First-principles data

Ca<sub>2</sub>Si<sub>5</sub>N<sub>8</sub> (Cc) (T/K = 600) was studied in DFT (r2SCAN), where its wavenumber below which modes carry 50% of the heat in a polycrystal with 100 nm grains equals 118 1/cm and its wavenumber below which modes carry 90% of the heat in a polycrystal with 100 nm grains equals 617 1/cm.
Fr<sub>2</sub>VCl<sub>6</sub> (I4/mmm) was studied in r²SCAN+U+rVV10, where its heat capacity per unit mass at constant volume and 298 K equals 0.299 J/(g K).
Within r²SCAN+SOC, Sr<sub>2</sub>CaP<sub>4</sub> (Fdd2) (remark: The undoped crystal's own electrons and holes change the coefficient by 10 μV/K or more up to 10¹⁸ per cm³ at 900 K, and the second set's often at heavier doping and lower temperature too. Those values hang on the gap, and on giving electrons and holes the same relaxation time. r2SCAN usually makes a gap too narrow. HSE06 gives these bands a gap of 1.50 eV) is found to have an undoped electrical conductivity over relaxation time at 600 K of 0.00029 ×10¹⁸ per Ω m s and an undoped electrical conductivity over relaxation time at 900 K of 0.017 ×10¹⁸ per Ω m s.
Within r²SCAN+SOC, electrons in BaSrAg2Se2F2 (P4mm) is found to have a Seebeck coefficient (1e+18 cm⁻³ doping, 600 K) of -442 μV/K, a Seebeck coefficient (1e+19 cm⁻³ doping, 600 K) of -249 μV/K and a Seebeck coefficient (1e+20 cm⁻³ doping, 600 K) of -93 μV/K.
Within r²SCAN+rVV10, ordered InAs<sub>0.75</sub>P<sub>0.25</sub> (Pmm2) is found to have a vibrational free energy at 50 K of 29 meV/atom, a vibrational free energy at 100 K of 24 meV/atom, a vibrational free energy at 200 K of 2 meV/atom, a vibrational free energy at 298 K of -31 meV/atom, a vibrational free energy at 600 K of -175 meV/atom and a vibrational free energy at 1000 K of -426 meV/atom.
N-type conduction in cubic zirconium vanadate (Pa-3) was studied in HSE06+SOC, where its Seebeck coefficient (1e+18 cm⁻³ doping, 300 K) equals -570 μV/K, its Seebeck coefficient (1e+19 cm⁻³ doping, 300 K) equals -372 μV/K, its Seebeck coefficient (1e+20 cm⁻³ doping, 300 K) equals -186 μV/K and its Seebeck coefficient (1e+21 cm⁻³ doping, 300 K) equals -58 μV/K.
Within r²SCAN+rVV10, Cs2Te2 (Pbam) is found to have a wavenumber shift per unit pressure of the highest-lying mode of 3.3 cm-1/GPa, a Gruneisen parameter of the highest phonon mode of 0.30, a lowest mode gamma of vibrations at 50 cm-1 or higher of 0.3 and a K<sub>0</sub> of 16 GPa.
Within DFT (r2SCAN), BaTa<sub>2</sub>N<sub>4</sub> (Cc) is found to have a band center of the strongest IR absorption of 723 1/cm, a band strength A of the most intense IR absorption of 2334 km/mol, a total infrared absorption intensity of 11068 km/mol and a highest longitudinal-optic (LO) polar mode frequency of 972 1/cm.
ScZrMoO<sub>6</sub> (P4<sub>2</sub>nm) (T/K = 300) was studied in r²SCAN+U, where its upper cut-off frequency enclosing 50% of the integrated spectral thermal conductivity κ(ω) equals 84 1/cm and its upper cut-off frequency enclosing 90% of the integrated spectral thermal conductivity κ(ω) equals 228 1/cm.
NaCuO (I4/mmm) was studied in DFT (r2SCAN), where its averaged Na self-IFC equals 60 N/m, its averaged Cu self-IFC equals 194 N/m and its averaged O self-IFC equals 207 N/m.
GaCr3HfSe8 (R3m) was studied in r²SCAN and PBEsol+U (remark: signs depend on the cell's orientation), where its piezoelectric coefficient d<sub>15</sub> equals -4.0 pC/N, its piezoelectric coefficient d<sub>22</sub> equals 1.0 pC/N, its piezoelectric coefficient d<sub>31</sub> equals 0.4 pC/N and its piezoelectric coefficient d<sub>33</sub> equals 1.3 pC/N.
Within r²SCAN+U, NiFeO(PO<sub>4</sub>) (Pnma) (T/K = 300) is found to have a grain-interior phonon thermal conductivity parallel to a at 100 nm grain size of 3.0 W/(m K), a lattice thermal conductivity along the b axis within a single 100 nm grain of 4.4 W/(m K) and a lattice thermal conductivity κ<sub>L</sub> of an individual 100 nm crystallite along the c axis of 3.1 W/(m K).
Within r²SCAN+SOC, electrons in WO3 (P-421m) is found to have a Seebeck coefficient (1e+18 cm⁻³ doping, 900 K) of -631 μV/K, a Seebeck coefficient (1e+19 cm⁻³ doping, 900 K) of -433 μV/K, a Seebeck coefficient (1e+20 cm⁻³ doping, 900 K) of -237 μV/K and a Seebeck coefficient (1e+21 cm⁻³ doping, 900 K) of -68 μV/K.
Within r²SCAN+SOC, Ge4TeSe3 (Pmn21) (remark: The undoped crystal's own electrons and holes change the coefficient by 10 μV/K or more up to 10¹⁸ per cm³ at 600 K and up to 10¹⁹ at 900 K, and the second set's often at heavier doping and lower temperature too. Those values hang on the gap, and on giving electrons and holes the same relaxation time. r2SCAN usually makes a gap too narrow. HSE06 gives these bands a gap of 0.81 eV) is found to have an intrinsic a-axis thermopower at room temperature of 580 μV/K, an intrinsic a-axis thermopower at 600 K of 244 μV/K, an intrinsic a-axis thermopower at 900 K of 160 μV/K, a thermoelectric power of the undoped crystal parallel to the b axis at room temperature of 844 μV/K, a thermoelectric power of the undoped crystal parallel to the b axis at 600 K of 378 μV/K and a thermoelectric power of the undoped crystal parallel to the b axis at 900 K of 179 μV/K.
Electrons in MgHg2S3 (Cmc21) was studied in r²SCAN+SOC, where its Seebeck coefficient (1e+18 cm⁻³ doping, 900 K) equals -410 μV/K, its Seebeck coefficient (1e+19 cm⁻³ doping, 900 K) equals -221 μV/K and its Seebeck coefficient (1e+20 cm⁻³ doping, 900 K) equals -82 μV/K.
Ca<sub>3</sub>Zr<sub>2</sub>O<sub>7</sub> (Cmcm) was studied in DFT (r2SCAN), where its cell volume per atom equals 13.7 A^3/atom.
SrGeTeO6 (P312) (at 300 K) was studied in DFT (r2SCAN), where its lattice thermal conductivity (k<sub>L</sub>) equals 10 W/(m K), its κ<sub>L</sub> (isotopically pure) equals 10 W/(m K), its lattice thermal conductivity including grain-boundary scattering (100 nm grains) equals 6.7 W/(m K), its phonon thermal diffusivity D<sub>ph</sub> equals 4.5 mm²/s, its C<sub>V</sub>/V equals 2.23 MJ/(m³ K) and its heat-capacity-weighted anharmonic linewidth (% of frequency) equals 1.1.
Within r²SCAN+U, double perovskite Tb<sub>2</sub>NiMnO<sub>6</sub> (T/K = 300) is found to have a median mean free path of heat carriers of 70 nm, a median phonon group velocity (heat-carrying modes) of 3.1 km/s and a median lifetime of the phonons responsible for heat conduction of 19 ps.
HoHO (holmium hydride oxide) (F-43m) (T/K = 600) was studied in DFT (r2SCAN), where its lattice thermal conductivity (k<sub>L</sub>) equals 14 W/(m K), its κ<sub>L</sub> (isotopically pure) equals 14 W/(m K), its lattice thermal conductivity including grain-boundary scattering (100 nm grains) equals 9.0 W/(m K), its phonon thermal diffusivity D<sub>ph</sub> equals 4.9 mm²/s, its C<sub>V</sub>/V equals 2.86 MJ/(m³ K) and its heat-capacity-weighted anharmonic linewidth (% of frequency) equals 2.6.
Within r²SCAN+U+rVV10, CoTeO<sub>4</sub> (P2/m) is found to have an averaged Co self-IFC of 191 N/m, an averaged Te self-IFC of 662 N/m and an averaged O self-IFC of 228 N/m.
Within DFT (r2SCAN), In<sub>2</sub>AlN<sub>3</sub> (Cmc2<sub>1</sub>) (T/K = 600) is found to have a grain-interior phonon thermal conductivity parallel to a at 100 nm grain size of 6.7 W/(m K), a lattice thermal conductivity along the b axis within a single 100 nm grain of 8.3 W/(m K) and a lattice thermal conductivity κ<sub>L</sub> of an individual 100 nm crystallite along the c axis of 10 W/(m K).
CsAuSe<sub>3</sub> (C2/c) was studied in r²SCAN+rVV10, where its formation energy from the elements equals -0.56 eV atom⁻¹.
marcasite-type ruthenium dinitride (T/K = 300) was studied in DFT (r2SCAN), where its wavenumber below which modes carry 50% of the heat in a polycrystal with 100 nm grains equals 146 1/cm and its wavenumber below which modes carry 90% of the heat in a polycrystal with 100 nm grains equals 311 1/cm.
Within r²SCAN+rVV10, ordered GeTe<sub>0.5</sub>Se<sub>0.5</sub> (Pmc2<sub>1</sub>) is found to have a formation energy from the elements of -0.09 eV atom⁻¹.
Within r²SCAN+SOC, n-type conduction in ZnGaPS (R3m) is found to have a Seebeck coefficient (1e+18 cm⁻³ doping, 300 K) of -462 μV/K, a Seebeck coefficient (1e+19 cm⁻³ doping, 300 K) of -268 μV/K, a Seebeck coefficient (1e+20 cm⁻³ doping, 300 K) of -110 μV/K and a Seebeck coefficient (1e+21 cm⁻³ doping, 300 K) of -42 μV/K.
Within DFT (r2SCAN), Cu6GeWS8 (P63mc) is found to have an ω<sub>max</sub> of 441 1/cm, an average phonon frequency ⟨ω⟩ of 213 1/cm, a Debye temperature from the mean phonon frequency of 408 K, a largest phonon band gap of 54 1/cm, an energy of zero-point lattice vibrations of 39.6 meV/atom and a heat capacity per unit mass at constant volume and 298 K of 0.402 J/(g K).
AgTeO<sub>3</sub> (P2<sub>1</sub>/m) was studied in DFT (r2SCAN), where its heat capacity per unit mass at constant volume and 298 K equals 0.353 J/(g K).
RbAuS (Cmcm) (T/K = 300) was studied in r²SCAN+rVV10, where its wavenumber below which modes carry 50% of the heat in a polycrystal with 100 nm grains equals 33 1/cm and its wavenumber below which modes carry 90% of the heat in a polycrystal with 100 nm grains equals 74 1/cm.
Within DFT (r2SCAN), Ca2GeB2O7 (P-421m) (remark: signs depend on the cell's orientation) is found to have a piezoelectric coefficient d<sub>14</sub> of -0.8 pC/N and a piezoelectric coefficient d<sub>36</sub> of -0.3 pC/N.
Na<sub>3</sub>BN<sub>2</sub> (P2<sub>1</sub>/c) was studied in DFT (r2SCAN), where its cell volume per atom equals 13.6 A^3/atom. Experiment gives it a volume of 13.87 Å³/atom (diffraction).
Within r²SCAN+rVV10, BaFe<sub>2</sub>Se<sub>3</sub> (Pm) (T/K = 300) is found to have a wavenumber below which modes carry 50% of the heat in a polycrystal with 100 nm grains of 56 1/cm and a wavenumber below which modes carry 90% of the heat in a polycrystal with 100 nm grains of 200 1/cm.
N-type conduction in Sc(H<sub>2</sub>PO<sub>4</sub>)<sub>3</sub> (scandium dihydrogen phosphate) (R3c) was studied in r²SCAN+SOC (remark: The electrons are so heavy that they may hop rather than move in bands, which the calculation assumes), where its maximum S²σ/τ at room temperature equals 8.8 ×10¹⁰ W/(m K² s), its maximum S²σ/τ at 600 K equals 7.7 ×10¹⁰ W/(m K² s) and its maximum S²σ/τ at 900 K equals 7.2 ×10¹⁰ W/(m K² s).